Computed values

[GW (G0W0@PBE)] ScTaO4 [Cmmm]: calculated band gap = 4.04 eV
[PET-MAD-S 1.6 (machine-learned potential)] TiTaNbN3 [Pmm2, #25], +1% uniaxial strain along [001]: energy relative to the unstrained cell = 1.620 meV/atom, uniaxial stress, positive in tension = 4.978 GPa
[HSE06] SrAl2TiO6 [I-42m, #121]: calculated smallest direct gap = 3.117 eV
[PBEsol] B20 CoSi [P213], -3% biaxial strain in the (001) plane: energy relative to the unstrained cell = 28.82 meV/atom, mean in-plane stress, positive in tension = -15.07 GPa
[PET-OMAD-S (machine-learned potential)] GeSi3 [P-6m2, #187]: volume = 20.6 Å³/atom
[PBEsol] La2TiScO6 [P4/mmm]: formation energy = -3.37 eV/atom
[PBEsol] Mg2HfTiO6 [I4/m] (remark: doubtful): hole mass (harmonic mean over directions) = 0.693 m_e
[GW (G0W0@PBE)] SnGe3S4 [Pm, #6]: calculated smallest direct gap = 1.565 eV; vs expt.: Ge0.75Sn0.25S (Pnma): smallest direct gap = 1.43 eV (nanostructure, diffuse reflectance)
[LDA] SnCdSeTe, freestanding sheet, on the lattice of SnGeSeTe (remark: doubtful): work function = 4.90 eV
[PBEsol] Ni4GeSi3 [Pm, #6] (remark: doubtful: it includes the strain energy of another functional's geometry): formation energy = -0.51 eV/atom
[PBE] spinel CdCr2S4, no spin: energy relative to the ferromagnetic start = 1381 meV per Cr atom
[PET-MAD-S 1.6 (machine-learned potential)] H2YGaO4 [Pm, #6], -2% biaxial strain in the (001) plane: volume = 9.4 Å³/atom
[PBEsol] Ru3Ir2Co [P-3m1, #164], +1.5% uniaxial strain along [0001], other dimensions held: net magnetic moment = 0.22 μB/atom
[PET-MAD-S 1.6 (machine-learned potential)] InAlTe2 [R-3m, #166], +2.4% uniaxial strain along [11-20]: energy relative to the unstrained cell = 2.622 meV/atom, uniaxial stress, positive in tension = 1.230 GPa
[PET-MAD-S 1.6 (machine-learned potential)] HfSnSe4 [P4/mmm, #123], at 4 GPa: volume = 23.3 Å³/atom
[PBE+U] Sr4Ti2CrO10 [I4/mmm, #139]: net magnetic moment = 0.12 μB/atom
[revTPSS] Ta2NbN3 [P-6], -2% biaxial strain in the (10-10) plane: calculated band gap = 0.00 eV
[r²SCAN] Hf3ZrO8 [P-42m, #111], -3% uniaxial strain along [001], other dimensions held: calculated band gap = 4.74 eV
[LDA] VSnSe4 [P-3m1, #164]: density of states within about 0.2 eV of the Fermi level = 0.454 states/eV per atom, spin polarisation near the Fermi level = 61.42 %, largest spin moment on one atom = 1.137 μB
[PBE] ReSeTe, freestanding sheet: density of states within about 0.2 eV of the Fermi level = 0.776 states/eV per atom
[SevenNet-l3i5 (machine-learned potential)] ZrBrCl [P4/nmm, #129] (remark: without LO-TO splitting): highest zone-center phonon frequency = 257 cm-1
[LDA] PbZnSe2 [P3m1, #156]: hole mass (harmonic mean over directions) = 0.428 m_e
[PBE] RuMoN2 [P3m1]: density = 9.078 g/cm³, mean distance to the nearest neighbour = 2.090 Å, lattice constant a = 2.903 Å, lattice constant c = 11.28 Å, mean distance from the Ru site to its 6 nearest neighbours = 2.244 Å
[LDA] IrCu [P-6m2], -2.25% uniaxial strain along [1-100], other dimensions held: density of states within about 0.2 eV of the Fermi level = 1.143 states/eV per atom, mean Fermi velocity = 3.168 10⁵ m/s
[WC] NbFeSb [F-43m]: volume = 17.1 Å³/atom
[PBE] AgSe [F-43m] (remark: without LO-TO splitting): highest zone-center phonon frequency = 147 cm-1
[PBE+D3(BJ)] willemite-II Si3N4 [I-43d]: volume = 9.6 Å³/atom; vs expt.: Si3N4 (P63/m): volume = 10.39 Å³/atom (200 K, diffraction)
[PBEsol] K2PdCl4 [P4/mmm] (remark: doubtful): hole mass (harmonic mean over directions) = 2.649 m_e
[PBEsol] Hf2N2O [Cmc2_1, #36], on the lattice of Ti2N2O: bulk modulus = 168 GPa
[PBEsol] Y4As2S3 [P-6m2, #187]: elastic constant C44 = 29.22 GPa, Poisson's ratio (Hill average) = 0.300, longitudinal speed of sound in a polycrystal = 4.986 km/s, transverse speed of sound in a polycrystal = 2.664 km/s, elastic Debye temperature = 304.9 K
[PET-OMAD-S (machine-learned potential)] Hg3STe2 [P3m1], +0.75% uniaxial strain along [0001] (remark: without LO-TO splitting): highest zone-center phonon frequency = 237 cm-1
[PBEsol] Ge2ZrNbO6 [Pmm2, #25], at 3 GPa: calculated band gap = 0.00 eV